Calculated properties

ZrVN (P4/nmm)
functional: r²SCAN, from the optical spectrum
plasma energy of the free electrons: 4.84 eV

orthorhombic Pd5Al3 intermetallic (No. 55), (041) face
functional: r2SCAN
surface energy: 1.53 J/m²

SrTiN2 (P4/nmm)
functional: r2SCAN
lattice thermal conductivity in its best direction at 300 K by the Boltzmann equation in r2SCAN: 11.33 W/(m K)

monoclinic Rb2Hg(TeO3)2 (No. 12)
functional: Meep, on r²SCAN with the gap of HSE06
efficiency of a flat lens's zone at 532 nm: 19.8 %

Ca2P2Se6 (P21/c)
functional: G0W0 with spin-orbit coupling
theoretical band gap: 3.71 eV

ScF3 (Pm-3m)
functional: r2SCAN
net magnetic moment: 0.00 μB per atom

cubic Rb2HgAsBr6 (No. 225)
functional: r²SCAN+rVV10, from the Fermi surface
mean plasma frequency: 2.81 eV

(010) beta-Li3VO4 surface
functional: r2SCAN
surface energy: 0.51 J/m²

ZrSnO4 (P2/c)
functional: HSEsol
formation energy: -2.69 eV per atom

rhombohedral strontium selenide (Sr4Se3) (No. 166)
functional: r²SCAN+rVV10
density: 4.06 g/cm³
energy above competing phases: 45 meV/atom
cohesive energy: 4.27 eV/atom
states at Fermi level: 0.20 per eV per atom

orthorhombic strontium plutonium nitride (Sr3PuN4) (No. 42)
functional: r2SCAN
net magnetic moment: 0.25 μB per atom

tetragonal ThOTe (No. 129), temperature: 600, bands: hse06
functional: Boltzmann transport with scattering in proportion to the density of states (r²SCAN's bands fitted to HSE06's, with spin-orbit coupling)
Seebeck coefficient without doping at 600 K, with scattering in proportion to the density of states: 74 μV/K

SrMgCr(PO4)2 (P-1)
functional: r²SCAN+U
volume: 11.9 Å³ per atom

Er3B5O12 (Pmna), (101) surface
functional: r2SCAN
surface energy: 1.46 J/m²

tetragonal zirconium copper germanide (Zr4CuGe) (No. 97)
functional: PBEsol
resistivity at 300 K of a square wire 8 nm wide: 63.9 μΩ cm

orthorhombic V2Mn3Al intermetallic (No. 65)
functional: r2SCAN
width of the hyperbolic range of photon energy: 0.00 eV
chroma C*: 2
lightness L*: 76
redness a*: -1
yellowness b*: -1
least plasma energy over polarisations: 3.76 eV

cubic Co2NbGa intermetallic (No. 216)
functional: r2SCAN
net magnetic moment: 0.00 μB per atom
expt.: Co2NbGa (Fm-3m): saturation moment per atom 0.4525 μB (5 K, SQUID magnetometry)

CoPt3O6 (Cmmm)
functional: r²SCAN, quasi-harmonic to first order
mean linear thermal expansion at 300 K by r2SCAN: 6.1 10⁻⁶/K
mean linear thermal expansion from 300 to 1000 K by r2SCAN: 7.5 10⁻⁶/K
mean Grüneisen parameter at 300 K by r2SCAN: 1.46
thermal pressure coefficient at 300 K by r2SCAN: 3.94 MPa/K

SrPd2Ga2 (P4/nmm)
functional: r2SCAN
formation energy: -0.75 eV per atom

orthorhombic terbium zirconium selenide (Tb2ZrSe5) (No. 62)
functional: r2SCAN
density: 7.11 g/cm³
energy above competing phases: 24 meV/atom

hexagonal calcium magnesium copper phosphide (Ca2Mg2CuP3) (No. 194)
functional: an optimally tuned hybrid (PBE-based, with a spin-orbit correction)
theoretical excess of the least direct gap over the band gap, by the optimally tuned hybrid: 1.15 eV

hexagonal BaAg2Au3 intermetallic (No. 191)
functional: r2SCAN
shear modulus: 15 GPa
Young's modulus: 43 GPa

rhombohedral calcium tin selenide (Ca3SnSe4) (No. 166), temperature: 300, mass of: Se, mass: 127.6
functional: Boltzmann equation in r²SCAN, with Se's mass set to 127.6
share of the lattice thermal conductivity that is tunnelling between modes at 300 K by the Boltzmann equation in r2SCAN, with one element's mass changed: 16.32 %
share of the heat-carrying phonons' scattering that is by four-phonon collisions at 300 K by the Boltzmann equation in r2SCAN, with one element's mass changed: 14.5 %
free path beyond which half of the heat is carried at 300 K by the Boltzmann equation in r2SCAN, with one element's mass changed: 19.5 nm
lattice thermal conductivity along a at 300 K by the Boltzmann equation in r2SCAN, with one element's mass changed: 1.57 W/(m K)
lattice thermal conductivity along b at 300 K by the Boltzmann equation in r2SCAN, with one element's mass changed: 1.57 W/(m K)
lattice thermal conductivity along c at 300 K by the Boltzmann equation in r2SCAN, with one element's mass changed: 1.38 W/(m K)

chalcopyrite LiGaTe2
functional: r2SCAN
theoretical least direct gap: 2.19 eV
expt.: band gap 2.41 eV (chalcopyrite, single crystal, 298 K)

orthorhombic Ca4Cu3Ga intermetallic (No. 25)
functional: r²SCAN+rVV10
bulk modulus: 40 GPa

tetragonal CsPb12 intermetallic (No. 139)
functional: linear response in r²SCAN
electron-phonon coupling λ: 1.53

(010) double perovskite LiLa2NbO6 surface
functional: r2SCAN
surface energy: 0.96 J/m²

trigonal VFe3Al2 intermetallic (No. 164), (0001) face
functional: r2SCAN
surface energy: 2.18 J/m²

monoclinic potassium thorium sulfide (K2ThS3) (No. 12), temperature: 300, mass of: Th, mass: 91.2
functional: Boltzmann equation in r²SCAN, with Th's mass set to 91.2
mean lattice thermal conductivity at 300 K by the Boltzmann equation in r2SCAN, with one element's mass changed: 2.21 W/(m K)
lattice thermal conductivity in its best direction at 300 K by the Boltzmann equation in r2SCAN, with one element's mass changed: 2.73 W/(m K)
lattice thermal conductivity in its worst direction at 300 K by the Boltzmann equation in r2SCAN, with one element's mass changed: 1.69 W/(m K)
ratio of the best direction's lattice thermal conductivity to the worst's at 300 K by the Boltzmann equation in r2SCAN, with one element's mass changed: 1.62
mean lattice thermal conductivity with one isotope of each element at 300 K by the Boltzmann equation in r2SCAN, with one element's mass changed: 2.22 W/(m K)
mean width of the phonons, as a share of their frequency, at 300 K by the Boltzmann equation in r2SCAN, with one element's mass changed: 1.90 %

tetragonal hafnium niobium carbide (Hf4NbC4) (No. 87)
functional: r2SCAN
bulk modulus: 213 GPa

GeTe (Pnma), temperature: 900, bands: hse06, doping: 20
functional: Boltzmann transport at a constant relaxation time (r²SCAN's bands fitted to HSE06's, with spin-orbit coupling)
Seebeck coefficient with 10²⁰ holes per cm³ at 900 K from the bands alone: 230 μV/K
conductivity mass with 10²⁰ holes per cm³ at 900 K: 0.44 mₑ
complexity factor with 10²⁰ holes per cm³ at 900 K: 2.9
peak power factor with holes at 900 K for 10 fs: 42.4 μW/(cm K²)
peak power factor with holes at 900 K for 10 fs along the best axis: 72.0 μW/(cm K²)
ratio of the best axis's peak power factor with holes at 900 K to the worst axis's at that doping: 3.2

orthorhombic magnesium copper antimonide (MgCuSb) (No. 62)
functional: Boltzmann equation in r²SCAN
remark: without scattering by electrons; metallic, and in good metals electrons carry most of the heat; the lattice part leaves out scattering by electrons, so may be too high
ratio of the lattice thermal conductivity in r2SCAN at 300 K in the best direction to that in the worst: 1.17
lattice thermal conductivity in r2SCAN at 300 K in the worst direction: 0.68 W/(m K)
mean lattice thermal conductivity at 300 K by the Boltzmann equation in r2SCAN: 0.74 W/(m K)